| formula | space group | case | method | remark | result | observed |
|---|---|---|---|---|---|---|
| Pd5Sn | Cmme | (110) surface | RPBE | - | surface energy 0.97 J/m² | - |
| LaPtSn | P-62m | - | r²SCAN+rVV10 | - | net moment 0.00 μB per atom | - |
| BGaNb4 (001) | P4/mcc | - | r²SCAN | - | surface energy 2.57 J/m² | - |
| CdSiN2 | Pna21 | Se on Si's site | the study of a defect in HSE06 (with r²SCAN's lattice and size correction) | - | defect's donor level by HSE06, below the conduction-band bottom 0.69 eV; defect's deepest level by HSE06, from the nearer band edge 0.69 eV | - |
| Nd3ErO6 | R-3 | - | HSE06 | 4f levels left out | calculated band gap 5.50 eV | - |
| LuVO3 | Pnma | (121) surface | r²SCAN+U | - | adsorption energy of H on an anion -0.26 eV | - |
| CuY | Pm-3m | - | r²SCAN | - | density 6.10 g/cm³; energy above competing phases 21 meV/atom; cohesive energy 4.23 eV/atom; states at Fermi level 0.53 per eV per atom | - |
| GeK2Se3 | P-1 | - | r²SCAN | - | energy of formation -1.02 eV per atom | - |
| MgPt5Si (111) | P4/mmm | - | r²SCAN | - | surface energy 1.83 J/m² | - |
| BaBr3Cu | P21/c | - | r²SCAN+rVV10 | - | bulk modulus 28 GPa | - |
| C2SiV5 (102) | I4/mcm | - | r²SCAN | - | surface energy 2.98 J/m² | - |
| geikielite (MgTiO3) | R-3 | no spin | r²SCAN+rVV10 | - | volume 10.2 Å³ per atom | MgTiO3 (R-3): volume 10.25 Å³/atom (diffraction) |
| AuCl3La4 | R-3m | - | r²SCAN+rVV10 | - | energy of formation -1.61 eV per atom | - |
| BaCa2Si3O9 | P-1 | (001) surface | HSE06, as a correction to r²SCAN | - | electron affinity by HSE06 0.14 eV; ionisation energy by HSE06 at the most stable face 6.64 eV | - |
| N3PZn2 | Cmc21 | - | HSE06 with spin-orbit coupling where it matters, over all directions | - | mean electron mass 0.35 electron masses | - |
| Al6OZr10 | P-31m | - | r²SCAN | - | surface energy of the lowest termination of the easiest face 1.49 J/m²; work function of the lowest termination of the easiest face 4.04 eV | - |